## monoclinic Li2CO3(001) surface, 8.7 Å thin film
r2SCAN results
conduction band minimum below the vacuum level: 0.59 eV

## YScInN3 (C2/m), (100) surface, 4.9 Å film
PBEsol results
specific surface energy: 2.74 J m-2

## orthorhombic SnAg3(100) surface, 7.2 Å thin film
CHGNet 0.3.0 (machine-learned potential) results
specific surface energy: 0.30 J m-2

## W3NbSe8 (Pmm2), neutral antisite Nb on the W sublattice (site 1 of 3), 24 atoms per supercell
r2SCAN+D3(BJ) results
density of states N(E) averaged over approximately E_F ± 0.4 eV: 0.320 states/eV per atom

## CdHgZnS3 (P3m1), neutral Zn vacancy (site 1 of 2), 36-atom cell
r2SCAN results
remark: doubtful: the moment doesn't fit the electron count, so bands are partly filled on this k-mesh
calculated largest E_g near the Fermi energy: 0.694 eV
calculated ε(lowest unoccupied) − ε(highest occupied): 0.000 eV

## Al5P4As(11-20) surface (R3m), 7.8 Å thin film
HSE06 results
calculated E_g: 2.04 eV

## GaAs, neutral interstitial Ga, 32-atom host supercell, As-rich regime
PBE results
E_f: 3.47 eV

## HfTiO4 (I41/a)
PBEsol results
V/N: 10.4 Å^3/atom

## SnPtSe4 (P2/m), sheet, 1 layer
PBEsol results
remark: doubtful: it includes the strain energy of another functional's geometry
formation energy: -0.36 eV per atom

## β-MgCl2 (P-3m1), Au substituting for Mg, 1 in 9
HSE06@PBE results
calculated largest E_g near the Fermi energy: 2.806 eV
calculated ε(lowest unoccupied) − ε(highest occupied): 1.418 eV
total magnetic moment per cell: 1 μ_B
highest spin magnetic moment among all atomic sites: 0.440 μ_B
observed: undoped MgCl2 (R-3m): band gap 7.5 eV (estimated from Cl K X-ray emission and absorption spectra)

## CoNb4Si(101) surface (P4/mcc), 3.9 Å thin film
PBEsol results
specific surface energy: 2.61 J m-2

## AgCl, (001)-oriented film, approx. thickness 11 Å, Li instead of the outermost Ag
PBEsol results
mean nearest-neighbor separation: 2.527 Å
thickness d from the bottommost to the topmost atom: 8.105 Å
distance from a substituted site to the nearest host atom in the film: 2.433 Å